First-principles data

Formula; Symmetry; expt.; Method; Bulk modulus [GPa]
NiTh(BO3)2; R-3; -; r2SCAN+U; 153
Al2 Li1 Rh1; Cmme, orthorhombic; -; r2SCAN; 127
HgMoO4 (mercuric molybdate); C2/c, monoclinic; -; r2SCAN+U; 72
Mg3 Mn2 N10 Ti5; P21/m, monoclinic; -; r2SCAN; 224
LiNbO3-type gallium iron oxide; R3c, rhombohedral; bulk modulus 223 GPa (powder, synchrotron X-ray diffraction in a diamond anvil cell); r2SCAN+U+rVV10; 228
Bi12 O20 Ru1; R3, rhombohedral; -; r2SCAN; 45
SnGe3(SeO3)8; R-3; -; r2SCAN+rVV10; 61
Al2 Mg2 Na1 P1 Te4; P21, monoclinic; -; r2SCAN; 40
Al2 Ba6 Ga10 O25; P1, triclinic; -; r2SCAN; 77
As2 Cs1 Pd2; I4/mmm, tetragonal; -; r2SCAN; 32
Ti5Si3B; P63/mcm; -; r2SCAN; 160
C8 Sc3 Ti13; R-3m, rhombohedral; -; r2SCAN; 133
Al2 Bi8 Cr1 O36 Si9; P1, triclinic; -; r2SCAN; 53
Ba2 O12 Re2 W1; P-1, triclinic; -; r2SCAN; 27
Zr4Os7Ge6; Im-3m; -; r2SCAN; 228
Li2TlCa4InO8; P2; -; r2SCAN+rVV10; 116
Hf2 N2 Sb1; Fddd, orthorhombic; -; r2SCAN; 112
Ca1 S5 Si2; Cmce, orthorhombic; -; r2SCAN; 31
ZnRe3N6; P63/mcm; -; PBEsol; 179
K1 N4 Ti1 Zr2; R-3m, rhombohedral; -; r2SCAN; 161
Cd2 In1 Li1 S2 Se2; Pmc21, orthorhombic; -; r2SCAN+rVV10; 44
Ag2 Hg1 Si1 Te4; I-4, tetragonal; -; r2SCAN+rVV10; 47
Nb; Pnma; Nb (Im-3m): bulk modulus 163.78 GPa (298 K); r2SCAN; 174
Cd1 Co2 Pt3; P4/mmm, tetragonal; -; r2SCAN; 197